BSeBr (P21)
functional: r2SCAN+D4
cell volume per atom: 26.2 A^3/atom

Cs₂InCl₄ (C2/m)
functional: r2SCAN+rVV10
cell volume per atom: 36.0 A^3/atom

Ba₂ZnAs₂ (Ibam)
functional: r2SCAN+rVV10
cell volume per atom: 30.2 A^3/atom
measured: volume 30.14 Å³/atom (200 K, diffraction)

Ga₂Se₅ (I4/m)
functional: r2SCAN+D4
cell volume per atom: 24.5 A^3/atom

TlGaBi (P6₃/mmc)
functional: r2SCAN
cell volume per atom: 27.4 A^3/atom

CuInSi₂As₄ (I4̄)
functional: r2SCAN
cell volume per atom: 22.2 A^3/atom

LiCuAl (Imma)
functional: r2SCAN
cell volume per atom: 14.8 A^3/atom

SnGe₂O₅ (P1̄)
functional: r2SCAN
cell volume per atom: 11.7 A^3/atom